Computed values

[DFT (PBE)] RuIr (space group P-6m2), (11-20) surface, 8.1 Å film: WF = 4.81 eV
[DFT (PBEsol)] rhombohedral CGeSi2(11-20) slab (space group R3m), 6.7 Å thick film: WF = 4.55 eV
[r2SCAN meta-GGA] hexagonal SZr(10-10) slab (space group P6_3/mmc), 11.6 Å thick film: WF = 3.60 eV
[rev-vdW-DF2] SnPb2CGe2 (space group I-4m2), (100) surface, 4.2 Å film: WF = 4.28 eV
[DFT (PBEsol)] monoclinic B2C3Th3(110) slab (space group P2/m), 5.2 Å thick film: WF = 2.38 eV
[WC] FeB-type LaSi (space group Pnma), (010) surface, 8.0 Å film: WF = 2.56 eV
[WC] tetragonal Al4Ba(100) slab (space group I4/mmm), 9.0 Å thick film: WF = 3.08 eV
[DFT (PBE)] orthorhombic Ni2Pt(001) slab (space group Immm), 15.5 Å thick film: WF = 4.55 eV
[r2SCAN meta-GGA] trigonal C2CrMo(10-10) slab (space group P-3m1), 4.9 Å thick film (remark: doubtful): WF = 4.51 eV
[BLYP] MgCdZnO3 (space group P21/m), (100) surface, 5.5 Å film: WF = 3.60 eV
[rev-vdW-DF2] fluorite-type CoSi2(110) slab, 7.5 Å thick film: WF = 5.16 eV [experiment: CoSi2 (Fm-3m): work function 4.77 eV (photoemission in ultrahigh vacuum)]
[DFT (PBEsol)] TiVSi4 (space group Amm2), (010) surface, 3.5 Å film: WF = 4.59 eV
[r2SCAN meta-GGA] EuO, (110)-oriented slab, thickness ≈ 9 Å: WF = 2.48 eV
[r2SCAN meta-GGA] ZrSnTe4, sheet: WF = 5.33 eV
[DFT (PBEsol)] rhombohedral CGeSiSn(11-20) slab (space group R3m), 9.3 Å thick film: WF = 4.54 eV
[PBE+D3] C, N on a lattice site (NC) in a sheet, 1 out of 32 (remark: doubtful): WF = 3.54 eV
[LAK] Bi4S3Te3, I-on-S substitution (IS) (3-fold site) in a sheet, 1 out of 6 (remark: doubtful): WF = 4.32 eV
[DFT-LDA] tetragonal Cu2STe (space group P4mm), 2D slab, 1-layer-thick film (remark: doubtful): WF = 5.17 eV
[DFT (PBEsol)] Au2La, (110)-oriented slab, around 8 angstroms thick, outermost gold swapped out for palladium: WF = 3.48 eV
[PBE+D3(BJ)] trigonal Pt2Se3Te (space group P3m1), 2D slab, 3 monolayers (remark: doubtful): WF = 5.12 eV
[r2SCAN meta-GGA] tetragonal FeZr2(101) slab (space group I4/mcm), 4.2 Å thick film: WF = 3.63 eV
[r2SCAN+rVV10] Ta3Mo3N4 (space group P4mm), (110) surface, 6.4 Å film: WF = 3.67 eV
[WC] Pt2AuAg (space group C2/m), (010) surface, 5.6 Å film: WF = 4.88 eV
[rev-vdW-DF2] Hf2W2N5 (space group C2/m), (010) surface, 8.5 Å film: WF = 3.35 eV